Calculated properties

Compound	Space group	Case	Method	Remark	Cell volume per atom [Å³/atom]	observed
Sn₂ZnF₆	Immm, orthorhombic	-	PET-MAD-S 1.6 (machine-learned potential)	-	15	-
AlB2-type TiB2	P6/mmm	-	r2SCAN	-	9	volume = 8.55 Å³/atom (diffraction)
Ti₂GeSi₃	P2/c, monoclinic	+1% biaxial strain in the (001) plane	PBEsol	-	14	-
Ge₃Si	P3̄m1, trigonal	-	LDA	-	22	-
MgAl	Pm3̄m, cubic	-	PBE	-	19	-
tetragonal NbRu	-	-	PBE	-	16	volume = 15.21 Å³/atom (diffraction)
BiRuV2O6	R3	-	PBEsol	not the ground state	11	-
LiAuS	Fddd, orthorhombic	+1% biaxial strain in the (100) plane	PBE	-	20	unstrained LiAuS (Fddd): volume = 18.69 Å³/atom (153 K, diffraction)
TaWSe₂Te₂	P6̄m2, hexagonal	+0.75% biaxial strain in the (0001) plane	PBE+D3(BJ)	-	23	-
Sn₂SSe₃	P3m1, trigonal	-	PBE+D3(BJ)	-	25	-
Al₂S₃	R3̄c, rhombohedral	-	PBE	-	18	-
YAl₅N₆	P3̄m1, trigonal	-	LDA	-	9	-
In₆Se₇	P2₁/m, monoclinic	at 6 GPa	revPBE+D3(BJ)	-	23	In6Se7 (P21) at ambient pressure: volume = 25.55 Å³/atom (diffraction)
alpha-Sn	-	-1.5% biaxial strain in the (001) plane	GFN1-xTB (tight binding)	-	34	unstrained Sn (Fd-3m): volume = 34.19 Å³/atom (diffraction)
AuAg	Pm3̄m, cubic	-	PBE	-	18	-
Al4N3P	Pm	-	PET-MAD-S 1.6 (machine-learned potential)	-	12	-